First-principles data

Calculations on YSc$_{4}$GaN$_{6}$ (Cmmm) with r2SCAN+rVV10 yield a calculated E$_{g}$ of 0.58 eV.

Calculations on TaNbCo$_{4}$ (P-6m2) with DFT (PBE) yield a magnetic moment of 0.21 μB/atom.

Calculations on NbVN$_{2}$ (P-62m) with DFT (PBEsol) yield a density of states N(E) averaged over approximately E$_{F}$ ± 0.4 eV of 0.175 states/eV per atom, a Hill-averaged shear modulus G$_{H}$ of 230.4 GPa, a VRH Young's modulus of 564.8 GPa, a highest Γ-point phonon frequency of the simulation cell of 704.1 1/cm and a total-energy difference E − E(ordered P-6) of -7.608 meV atom⁻¹.

Calculations on Fe$_{2}$Pt$_{3}$Ni$_{3}$ (P-4m2) (-3% (001) biaxial strain) with EAM (force field) yield an atomic volume of 12.0 Å3/atom.

Calculations on GeSi$_{7}$ (I-42m) with GFN1-xTB (tight binding) yield a conduction-band effective mass of 0.37 m₀.

Calculations on RuPtAgAl (F-43m) with PET-OMat-S (machine-learned potential) yield a lowest optical phonon frequency at Γ (imaginary shown as negative) of 126.3 1/cm.

Calculations on Be$_{5}$Fe$_{2}$Al$_{4}$ (C2/m) (-2.4% (001) biaxial strain) with DFT (PBE) yield an atomic volume of 10.9 Å3/atom.

With MACE-MPA-0 (machine-learned potential), we obtain for Sr$_{2}$PbTiO$_{6}$ (P4/mmm) a Hill-averaged shear modulus G$_{H}$ of 73.83 GPa, a VRH Young's modulus of 186.4 GPa, an elastic stiffness coefficient c$_{11}$ of 250.9 GPa, an elastic stiffness coefficient c$_{12}$ of 70.75 GPa, an elastic stiffness coefficient c$_{13}$ of 70.17 GPa and an elastic stiffness coefficient c$_{33}$ of 254.8 GPa.

With DFT (PBEsol), we obtain for SiPb (P6$_{3}$mc) (pressure: 2 GPa) an atomic volume of 28.4 Å3/atom.

With r2SCAN meta-GGA, we obtain for Ba$_{2}$TiNbO$_{6}$ (P4/mmm) a calculated E$_{g}$ of 0.00 eV.

With DFT (PBEsol), we obtain for BaPbZr$_{2}$O$_{6}$ (Cm) a shortest Zr nearest-neighbour distance of 2.039 angstrom and a distance from Zr to its farthest first-shell neighbor of 2.157 angstrom.

Calculations on FeYAsS (P4/nmm) (spins alternating (001) planes) with DFT (PBE) yield a magnetic moment of 0.00 μB/atom.

Calculations on TmYAg2 (Fm-3m) with DFT (PBE) yield a density of states N(E) averaged over approximately E$_{F}$ ± 0.2 eV of 2.360 states/eV per atom, a Fermi-surface average of v$_{F}$ of 1.591 10⁵ m/s, a spin polarisation near the Fermi level of -72.73 % and a maximum local spin moment of 1.327 μ_B.

Calculations on Sc$_{2}$CoNbO$_{6}$ (C2/m) with DFT (PBE) yield an E$_{f}$ of -2.57 eV/atom.

Calculations on a two-dimensional crystal of BiSbTe$_{3}$ (ε$_{biax}$ = +2.4% in plane) with PBEsol+D3(BJ) yield an ionisation energy of 5.14 eV.

Calculations on Co$_{3}$Ni$_{2}$Si$_{10}$ (C2/m) (under biaxial strain of +2.4% in the (001) plane, other dimensions fixed) with DFT (PBE) yield a density of states N(E) averaged over approximately E$_{F}$ ± 0.4 eV of 0.253 states/eV per atom, an E$_{strain}$ of 16.51 meV atom⁻¹ and a mean in-plane normal stress in the tension-positive convention of 8.005 GPa.

With PBE+D3(BJ), we obtain for VHfTaSe6 (P3m1) a magnetic moment of 0.12 μB/atom.

With PET-OMat-S (machine-learned potential), we obtain for wurtzite AlN a Hill-averaged shear modulus G$_{H}$ of 123.0 GPa, a VRH Young's modulus of 303.3 GPa, an elastic stiffness coefficient c$_{11}$ of 375.3 GPa, an elastic stiffness coefficient c$_{12}$ of 124.7 GPa, an elastic stiffness coefficient c$_{13}$ of 85.63 GPa and an elastic stiffness coefficient c$_{33}$ of 363.4 GPa. When it is measured, the shear modulus is 131 GPa (ceramic, average over several tests, plate impact tests), the Young's modulus is 330 GPa (commercial ceramic), the C11 is 410.5 GPa (single crystal, 300 K), the C12 is 148.5 GPa (single crystal, ultrasonic pulse-echo), the C13 is 100 GPa and the C33 is 395 GPa (wurtzite).

With DFT (PBE), we obtain for YWFe$_{6}$Co$_{5}$ (Imm2) a maximum local spin moment of 2.290 μ_B.

With r2SCAN meta-GGA, we obtain for Ba2YInSe5 (Cmc21) (-1% biaxial strain in the (001) plane) a conduction-band effective mass of 0.25 m₀.

With DFT (PBEsol), we obtain for TaNbCN (P3m1) a calculated E$_{g}$ of 0.00 eV.

With DFT (PBEsol), we obtain for LuAlO3 (R3c) (+1.6% biaxial strain in the (0001) plane) a lattice parameter a of 5.303 angstrom, a length of lattice vector c of 12.58 angstrom, a ρ of 8.130 g/cm³, an average nearest-neighbor distance ⟨d$_{NN}$⟩ of 1.958 angstrom, a shortest Lu nearest-neighbour distance of 2.204 angstrom and an ε$_{zz}$ (z normal to the (0001) plane) of -1.310 %. In the lab, unstrained LuAlO3 (Pnma) shows a density of 8.4 g/cm³ (298 K, Ce-activated).

Calculations on Si$_{5}$GeN$_{8}$ (Pm) (-1.5% (001) biaxial strain) with DFT (PBE) yield a hole effective mass (harmonic mean over directions) of 1.203 m₀, an E$_{strain}$ of 6.982 meV atom⁻¹ and a mean in-plane normal stress in the tension-positive convention of -6.769 GPa.

With DFT (PBE), we obtain for CuGaSSe (Cc) (+2.4% biaxial strain in the (100) plane) (remark: doubtful: the gap is so narrow that the bands may be inverted) a hole effective mass (harmonic mean over directions) of 0.414 m₀.